{"formula": "La3SnO", "sg": "Pm-3m, #221", "xc": "r²SCAN", "total EPC strength λ": 0.771, "electronic mean free path at T = 300 K [nm]": 2.743}
{"formula": "Cd2La2CuAgP4", "sg": "Cm, #8", "xc": "GGA-PBEsol", "remark": "doubtful: the gap is so narrow that the bands may be inverted", "electron band mass [m_e]": 0.28}
{"formula": "PdSnS2", "sg": "R-3m", "xc": "HSE06", "formation energy from the elements [eV per atom]": -0.26}
{"formula": "BaHgO2", "sg": "P6_3/mmc, #194", "xc": "r²SCAN", "remark": "doubtful: two programs disagree under PBEsol", "linear birefringence (e-ray index minus o-ray index)": 0.271}
{"formula": "Zn3MoN4", "sg": "Pmn2_1, #31", "case": "ε_biax = -3% in the (001) plane", "xc": "vdW-DF-cx", "energy difference ΔE with respect to the unstrained lattice [meV per atom]": 18.59, "average of the two in-plane principal stresses (tension taken as positive) [GPa]": -8.184}
{"formula": "Ba2ZrPbO6", "sg": "Fm-3m, #225", "case": "ε_[111] = +0.5%, uniaxial", "xc": "WC", "energy difference ΔE with respect to the unstrained lattice [meV per atom]": 0.211, "longitudinal stress in uniaxial tension (+) or compression (−) [GPa]": 0.939}
{"formula": "TiW2Sb", "sg": "P4_2/mmc, #131", "xc": "HSE06", "theoretical energy band gap [eV]": 0.00}
{"formula": "CoIr2Si6", "sg": "P-3m1", "xc": "HSE06", "density of states N(E) averaged over approximately E_F ± 0.2 eV [states/eV per atom]": 0.271}
{"formula": "4H-SnS2", "sg": "P63mc", "case": "+2.25% shear strain between [1-100] and [11-20]", "xc": "PET-OMat-S+D3(BJ) (machine-learned potential)", "energy difference ΔE with respect to the unstrained lattice [meV per atom]": 1.701, "shear stress σ_s [GPa]": 1.054}
{"formula": "Zr3TiC", "sg": "Pm-3m, #221", "xc": "LDA", "density of states N(E) averaged over approximately E_F ± 0.2 eV [states/eV per atom]": 1.155}
{"formula": "NbVN2", "sg": "P3m1", "xc": "r²SCAN", "formation energy from the elements [eV per atom]": -0.94}
{"formula": "Li2S (lithium sulphide)", "sg": "Pnma, #62", "case": "ε_biax = -1% in the (100) plane", "xc": "r²SCAN", "remark": "without LO-TO splitting", "maximum zone-center phonon frequency (no LO-TO splitting) [cm^-1]": 482, "expt.": "unstrained Li2S (Fm-3m): highest zone-centre phonon = 373 cm⁻¹ (powder, Raman spectroscopy)"}
{"formula": "Zr2Se", "sg": "P-3m1, #164", "xc": "HSE06", "atomic volume [Å³ per atom]": 21.7, "expt.": "Zr2Se (Pnnm): volume = 19.91 Å³/atom (diffraction)"}
{"formula": "TaSiC2", "sg": "P6_3mc, #186", "xc": "GGA-PBEsol", "density of states N(E) averaged over approximately E_F ± 0.2 eV [states/eV per atom]": 0.342, "modulus of rigidity (Hill average) [GPa]": 102.1, "Hill Young's modulus E_H [GPa]": 263.2, "elastic stiffness constant C11 [GPa]": 393.7, "elastic stiffness constant C12 [GPa]": 119.9, "elastic stiffness constant C13 [GPa]": 123.5}
{"formula": "AgCu2SiS4", "sg": "I-42m", "xc": "r²SCAN", "density [g/cc]": 4.345, "average nearest-neighbour interatomic distance [Å]": 2.225, "length of lattice vector a [Å]": 5.473, "cell length c [Å]": 9.985, "avg. NN distance at the Ag site (4 neighbors) [Å]": 2.515}
{"formula": "TiSnS2Te2", "sg": "P3m1", "xc": "optPBE-vdW", "density of states N(E) averaged over approximately E_F ± 0.2 eV [states/eV per atom]": 0.295, "modulus of rigidity (Hill average) [GPa]": 14.31, "Hill Young's modulus E_H [GPa]": 36.48, "elastic stiffness constant C11 [GPa]": 82.26, "elastic stiffness constant C12 [GPa]": 28.27, "elastic stiffness constant C13 [GPa]": 10.36}
{"formula": "Ti3As4", "sg": "Pnma, #62", "xc": "PET-OMat-S (machine-learned potential)", "lowest optical-branch frequency at the BZ center (negative for an imaginary mode) [cm^-1]": 36.54}
{"formula": "BaSrPt2Ge6", "sg": "Amm2, #38", "xc": "r²SCAN", "formation energy from the elements [eV per atom]": -0.66}
{"formula": "La2Rh3Al", "sg": "R-3m", "xc": "GGA-PBEsol", "bulk modulus B [GPa]": 125}
{"formula": "RhSn2", "sg": "I4/mcm, #140", "xc": "HISS", "lowest optical-branch frequency at the BZ center (negative for an imaginary mode) [cm^-1]": 99.86}
{"formula": "NbV2SiC4", "sg": "P3m1, #156", "xc": "GGA-PBEsol", "atomic volume [Å³ per atom]": 11.6}
{"formula": "K2CaMgAs2", "sg": "P-4m2, #115", "xc": "r²SCAN", "remark": "doubtful", "harmonic mean of the directional hole effective masses [m_e]": 1.893}
{"formula": "CaZn2P", "sg": "Cm", "xc": "r²SCAN", "remark": "doubtful", "atomic volume [Å³ per atom]": 20.2}
{"formula": "InGa3AlP5", "sg": "R3m, #160", "xc": "PET-OMAD-S (machine-learned potential)", "bulk modulus B [GPa]": 75}
{"formula": "Co3PdSi4", "sg": "R3, #146", "xc": "GGA-PBEsol", "elastic stiffness constant C33 [GPa]": 363.9, "elastic stiffness constant C44 [GPa]": 87.64, "ν_H": 0.317, "isotropic aggregate V_P [km/s]": 6.926, "transverse wave speed c_T in a polycrystalline solid [km/s]": 3.589, "θ_D from elastic constants [K]": 532.1}
{"formula": "Ta2Mo", "sg": "P4/mmm, #123", "xc": "HSE03", "atomic volume [Å³ per atom]": 17.1}
{"formula": "CaIn2O4 (calcium indate)", "sg": "Cmcm, #63", "case": "+1.5% biaxial (100) strain at constant perpendicular cell length", "xc": "GGA-PBEsol", "energy difference ΔE with respect to the unstrained lattice [meV per atom]": 6.117, "average of the two in-plane principal stresses (tension taken as positive) [GPa]": 5.022}
{"formula": "SrCaAlTaO6", "sg": "F-43m, #216", "xc": "r2SCAN+D3(BJ)", "atomic volume [Å³ per atom]": 11.4}
{"formula": "SrAl2Ga2S7", "sg": "P-1", "xc": "r2SCAN+rVV10", "formation energy referenced to the C2/c phases of SrGa4S7 and SrAl4S7 [meV per atom]": 2.079}
{"formula": "Sr2Al2O5", "sg": "C2/m, #12", "xc": "GGA-PBEsol", "modulus of rigidity (Hill average) [GPa]": 67.25, "Hill Young's modulus E_H [GPa]": 169.0, "ν_H": 0.256, "isotropic aggregate V_P [km/s]": 6.745, "transverse wave speed c_T in a polycrystalline solid [km/s]": 3.862}
{"formula": "KBaBi", "sg": "F-43m, #216", "xc": "WC", "remark": "without LO-TO splitting", "maximum zone-center phonon frequency (no LO-TO splitting) [cm^-1]": 109}
{"formula": "Zn4Ag3", "sg": "I4/mmm, #139", "xc": "r²SCAN", "density of states N(E) averaged over approximately E_F ± 0.2 eV [states/eV per atom]": 0.249}